Simulation summary

At the DFT-r2SCAN level, the ordered Mg0.5Zn0.5O(10-10) surface in R-3m, no. 166 (4.3 Å thick) shows a calculated smallest direct gap of 1.229 eV. In the lab, Mg0.5Zn0.5O (alloy, P63mc) shows a band gap of 4.5 eV (film). According to DFT-r2SCAN, the (100) surface of PtNiSi in I-4m2 (5.8 Å film) (remark: doubtful: it includes the strain energy of another functional's geometry) has a surface energy of 1.60 J/m². According to DFT-PBE, the PdAuSn2(11-20) surface in P-3m1, no. 164 (8.3 Å thick) (remark: doubtful) has a density of states within about 0.2 eV of the Fermi level of 0.528 states/eV per atom. According to DFT-PBE, a substitutional Sb impurity at the Ge site (Sb_Ge) (site 2 of 4) in Ge4Si3C in Pm, no. 6 (doped with 6.25% antimony) has a density of states within about 0.4 eV of the Fermi level of 0.173 states/eV per atom.